Calculations on monoclinic KBeBO3 in #4 with r2SCAN+rVV10 yield a calculated minimum direct energy gap of 5.64 eV.
Calculations on monoclinic LiZnI5 in #8 with DFT-HSE06 yield a calculated minimum direct energy gap of 2.15 eV.
With DFT-HSE06, we obtain for zinc-blende BeO a calculated minimum direct energy gap of 9.59 eV, a theoretical density of 3.06 g cm⁻³ and an energy relative to competing phases of 8 meV per atom. As measured, BeO (wurtzite, P63mc) has a band gap of 10.6 eV and a density of 3.02 g/cm³ (ceramic, 298 K).
Calculations on Tl2NiMnO6 in P21/c with DFT-HSE06 yield a calculated minimum direct energy gap of 1.97 eV, a calculated band gap with SOC of 1.70 eV and a theoretical density of 9.46 g cm⁻³.
With DFT-HSE06, we obtain for trigonal GeCl2 in #147 a calculated minimum direct energy gap of 3.61 eV.
With DFT-HSE06, we obtain for alpha-HgI2 a calculated minimum direct energy gap of 2.05 eV. In experiments on HgI2 (P42/nmc), the band gap is 2.1 eV (red tetragonal, 300 K).
With DFT-HSE06, we obtain for HfPI in Pmmn a calculated minimum direct energy gap of 0.92 eV.
Calculations on monoclinic RbCuPdTe5 in #11 with DFT-HSE06 yield a calculated minimum direct energy gap of 1.44 eV.
With DFT-HSE06, we obtain for orthorhombic InNbO2Cl2 in #38 a calculated minimum direct energy gap of 2.60 eV.
With DFT-r2SCAN, we obtain for triclinic MgCuGe3As5 in #1 a calculated minimum direct energy gap of 0.24 eV.
With DFT-HSE06, we obtain for orthorhombic AlSnO(BO3) in #62 a calculated minimum direct energy gap of 3.44 eV. In experiments on it, the band gap is 3.69 eV (powder, UV/Vis diffuse reflectance).
With DFT-HSE06, we obtain for γ-KNO3 a calculated minimum direct energy gap of 5.18 eV, a theoretical density of 2.08 g cm⁻³ and an energy relative to competing phases of -133 meV per atom. In the lab, KNO3 (orthorhombic, Pnma) shows a density of 2.109 g/cm³ (289 K).
With PBE0, we obtain for PbSi3O8 in Immm a calculated minimum direct energy gap of 4.85 eV, a calculated band gap with SOC of 4.88 eV and a theoretical density of 6.31 g cm⁻³.
With DFT-HSE06, we obtain for triclinic Cd2B5O9At·H2O in #1 a calculated minimum direct energy gap of 3.66 eV.
With DFT-HSE06, we obtain for monoclinic ordered Sn0.5Ge0.5ClF in #4 a calculated minimum direct energy gap of 4.61 eV.
With HSE06+D3, we obtain for monoclinic ZrPoTe2Cl6 in #3 a calculated minimum direct energy gap of 2.10 eV, a theoretical density of 4.36 g cm⁻³ and an energy relative to competing phases of 45 meV per atom.
With DFT-HSE06, we obtain for double perovskite Ba2ScSbO6 a calculated minimum direct energy gap of 5.40 eV. Measurements on Ba2ScSbO6 (Fm-3m) find a band gap of 4.2 eV (powder, diffuse reflectance).
With DFT-HSE06, we obtain for tetragonal LiLuO2 in #141 a calculated minimum direct energy gap of 5.75 eV, a theoretical density of 7.40 g cm⁻³ and an energy relative to competing phases of 14 meV per atom.
With DFT-HSE06, we obtain for NaAgPdCl6 in P312 a calculated minimum direct energy gap of 1.25 eV.
Calculations on rhombohedral LaGaSe2 in #166 with DFT-HSE06 yield a calculated minimum direct energy gap of 2.12 eV.
Calculations on CeCl2F6 in C2 with DFT-HSE06 yield a calculated minimum direct energy gap of 2.69 eV.
Calculations on cubic CaHg2TiCl6 in #225 with DFT-HSE06 yield a calculated minimum direct energy gap of 1.24 eV.
With DFT-HSE06, we obtain for hexagonal BaAgSb in #194 a calculated minimum direct energy gap of 1.03 eV.
With DFT-r2SCAN, we obtain for orthorhombic Ru7GaSi5P in #19 a calculated minimum direct energy gap of 0.26 eV.
With DFT-HSE06, we obtain for Cu2PdWTe4 in P-42m a calculated minimum direct energy gap of 1.31 eV.
With DFT-HSE06, we obtain for tetragonal Li3BeAsS in #129 a calculated minimum direct energy gap of 1.95 eV.
With r2SCAN+U+rVV10, we obtain for trigonal NaMnCrBr6 in #149 a calculated minimum direct energy gap of 1.59 eV.
With DFT-HSE06, we obtain for monoclinic Ba(SeCN)2 in #15 a calculated minimum direct energy gap of 4.55 eV.
With DFT-HSE06, we obtain for orthorhombic BeTh2O4Se in #57 a calculated minimum direct energy gap of 4.21 eV, a calculated band gap with SOC of 4.11 eV, a theoretical density of 8.91 g cm⁻³ and an energy relative to competing phases of 71 meV per atom.
Calculations on orthorhombic NaBaSb in #62 with DFT-HSE06 yield a calculated minimum direct energy gap of 1.38 eV.
Calculations on monoclinic PSCl in #14 with HSE06+D3 yield a calculated minimum direct energy gap of 3.53 eV, a theoretical density of 2.24 g cm⁻³ and an energy relative to competing phases of 42 meV per atom.
Calculations on orthorhombic BeSb2 in #20 with DFT-HSE06 yield a calculated minimum direct energy gap of 1.52 eV and a calculated band gap with SOC of 0.83 eV.